ThTi2O6 (C2/m): calculated and measured properties

Highest zone-center phonon (calculated without LO-TO splitting): calculated: HSE06 777 cm⁻¹; PBEsol 750.9 cm⁻¹; r2SCAN+rVV10 769 cm⁻¹; r2SCAN 763 cm⁻¹; SevenNet-l3i5 (machine-learned potential) 735.8 cm⁻¹ | lab: 765 cm⁻¹ (brannerite (monoclinic), ceramic, Raman spectroscopy)
Volume: calculated: r2SCAN+rVV10 12.78 Å³/atom; MACE-MPA-0 (machine-learned potential) 13.22 Å³/atom; HSE06 12.79 Å³/atom; SevenNet-0 (machine-learned potential) 13.2 Å³/atom; r2SCAN+U 12.94 Å³/atom; PBE 13.12 Å³/atom; SevenNet-l3i5 (machine-learned potential) 13.17 Å³/atom; r2SCAN+D4 12.8 Å³/atom; PBEsol 12.7 Å³/atom; SG4 12.72 Å³/atom; r2SCAN 12.89 Å³/atom | lab: 12.86 Å³/atom (diffraction); 12.84 Å³/atom (diffraction)
Density: calculated: r2SCAN+U 6.04 g/cm³; PBEsol 6.16 g/cm³; HSE06 6.11 g/cm³; r2SCAN+D4 6.11 g/cm³; r2SCAN+rVV10 6.12 g/cm³; r2SCAN 6.066 g/cm³; PBE 5.96 g/cm³ | lab: 6 g/cm³ (β, brannerite, single crystal, directly measured); 6.13 g/cm³ (synthetic, calcined hydroxides, X-ray diffraction); 6.08 g/cm³ (synthetic, solid-state reaction at 1610 C, X-ray diffraction)
Formation energy: calculated: HSE06 -3.487 eV/atom; r2SCAN+U -3.63 eV/atom; MACE-MPA-0 (machine-learned potential) -3.503 eV/atom; SevenNet-0 (machine-learned potential) -3.373 eV/atom; r2SCAN -3.615 eV/atom; PBEsol -3.406 eV/atom; r2SCAN+D4 -3.664 eV/atom; r2SCAN+rVV10 -3.659 eV/atom; PBE -3.328 eV/atom | lab: -3097 kJ/mol, or -3.566 eV/atom (formation enthalpy, 298 K, oxide melt drop solution calorimetry); -3095 kJ/mol, or -3.5642 eV/atom (formation enthalpy, brannerite, drop solution calorimetry)